{"formula": "BaCaCd4Sb4", "sg": "P2/m", "case": "+3% uniaxial strain along [010]", "xc": "DFT (PBE)", "volume [Å³ per atom]": 32}
{"formula": "Rb2Fe2Ta4O13", "sg": "C2/m", "xc": "PBE+U", "magnetic moment [μB per atom]": 0.4}
{"formula": "HfZr2SiO8", "sg": "P-42m", "case": "under 7.5 GPa", "xc": "CHGNet 0.3.0 (machine-learned potential)", "volume [Å³ per atom]": 11}
{"formula": "Cs3AuTe", "sg": "P63/mmc", "case": "at 2 GPa", "xc": "DFT (PBE)", "calculated smallest direct gap [eV]": 1.391}
{"formula": "Pb2SeTe", "sg": "P2/m", "case": "P2/m order", "xc": "r2SCAN meta-GGA", "energy relative to the Pm order [meV/atom]": 2.079}
{"formula": "MgZnSe2", "sg": "P6_3mc", "case": "P3m1-type order, 50% pairs of dissimilar atoms", "xc": "DFT (PBE)", "energy relative to the P3m1 order with 25% unlike pairs [meV/atom]": 4.075}
{"formula": "NaGe5", "sg": "P-42_1m", "case": "uniaxial strain ∥ [110]: +2%", "xc": "r2SCAN meta-GGA", "remark": "doubtful", "energy relative to the unstrained cell [meV/atom]": 3.342}
{"formula": "Rh2Cu", "sg": "I4/mcm", "case": "(100)-plane biaxial strain: +0.5%", "xc": "MACE-MPA-0 (machine-learned potential)", "energy relative to the unstrained cell [meV/atom]": 0.059, "mean in-plane stress, positive in tension [GPa]": 0.125}
{"formula": "WMoSe4", "case": "sheet, +1.2% uniaxial strain in its plane, at right angles to a shortest lattice vector", "xc": "HSE06 hybrid DFT", "calculated band gap [eV]": 2.0}
{"formula": "wurtzite CdS", "xc": "DFT (PBEsol)", "remark": "without LO-TO splitting", "highest zone-center phonon [cm⁻¹]": 295, "measured": "CdS (F-43m): highest zone-centre phonon = 246 cm⁻¹ (film, 4.1 nm, 100 K, in situ resonant Raman)"}
{"formula": "Cu3Cl2Br", "sg": "I4/mmm", "xc": "DFT (PBEsol)", "remark": "doubtful: the gap is so narrow that the bands may be inverted", "electron effective mass [electron masses]": 0.36}
{"formula": "Zn4SSe2Te", "sg": "Pmm2", "case": "uniaxial strain ∥ [100]: -2%", "xc": "HSE03", "calculated band gap [eV]": 1.9}
{"formula": "Ag3Sb", "sg": "P-6m2", "xc": "r2SCAN meta-GGA", "density of states within about 0.2 eV of the Fermi level [states/eV per atom]": 0.319, "mean Fermi velocity [10⁵ m/s]": 10.44}
{"formula": "SnGeSSe", "sg": "P21/m", "xc": "HSE06@PBE", "calculated band gap [eV]": 1.0}
{"formula": "RuAg", "sg": "Cmmm", "case": "at 6 GPa", "xc": "DFT (PBEsol)", "volume [Å³ per atom]": 15}
{"formula": "Y2O3", "sg": "R-3c", "xc": "HSE06 hybrid DFT", "calculated band gap [eV]": 6.1, "measured": "Y2O3 (cubic, Ia-3): band gap = 5.6 eV"}